PBEsol run on tetragonal Co1 Li2 O2 S2 Sr2 [I4/mmm, no. 139], ε_[001] = +1.5%, uniaxial finished: V/N = 15.5 A^3/atom
rVV10 run on hexagonal Nb1 S2 Se2 Sn1 [P6̄m2, no. 187] finished: V/N = 22.8 A^3/atom
PBEsol run on bcc Ca finished: V/N = 40.4 A^3/atom [expt.: Ca (Fm-3m): volume 43.34 Å³/atom (diffraction)]
PET-OMat-S+D3(BJ) (machine-learned potential) run on monoclinic Ca1 K4 Se2 Sn1 Te2 [Pm, no. 6] finished: V/N = 40.1 A^3/atom
r²SCAN+rVV10 run on monoclinic Co1 I6 Pb2 [C2/m, no. 12] finished: V/N = 39.2 A^3/atom
PET-OMat-S (machine-learned potential) run on orthorhombic Ag5 Al4 La2 Pt1 [Cmmm, no. 65] finished: V/N = 20.2 A^3/atom
BEEF-vdW run on tetragonal Hf1 Te1 [P4/nmm, no. 129] finished: V/N = 26.0 A^3/atom
GAM run on orthorhombic Al1 As2 Ga2 N1 [Imm2, no. 44], ε_[100] = +2.25%, uniaxial finished: V/N = 19.6 A^3/atom
EAM (force field) run on monoclinic Al1 Co2 Pt2 [C2/m, no. 12] finished: V/N = 13.4 A^3/atom
LDA run on tetragonal La1 Pd4 Zn2 [I4/mmm, no. 139] finished: V/N = 16.2 A^3/atom
r²SCAN run on Sc3In2N5 [R-3m] finished: V/N = 11.9 A^3/atom
r²SCAN run on BaLaCuS4 [I4mm] finished: V/N = 22.5 A^3/atom